DFT results

When Ge$_{\mathrm{Ga}}$ in ordered In$_{0.75}$Ga$_{0.25}$P in R3m (1-in-4 replacement) is calculated with DFT-PBE, the unit-cell edge length a is 4.157 Å, the c lattice constant is 40.48 Å, the ⟨d⟩ from the doped site to its 4 NNs is 2.499 Å and the relative change in volume per atom is 0.770 %.
We ran DFT-PBE on tetragonal Cs$_2$AgF$_4$ and found that its unit-cell edge length a is 4.540 Å, its c lattice constant is 14.81 Å, its crystallographic density D$_x$ is 4.891 g/cm^3, its ⟨d$_{NN}$⟩ is 2.470 Å and its closest atom–atom distance is 2.214 Å. When it is measured, a = 4.581, c = 14.192 Å (diffraction).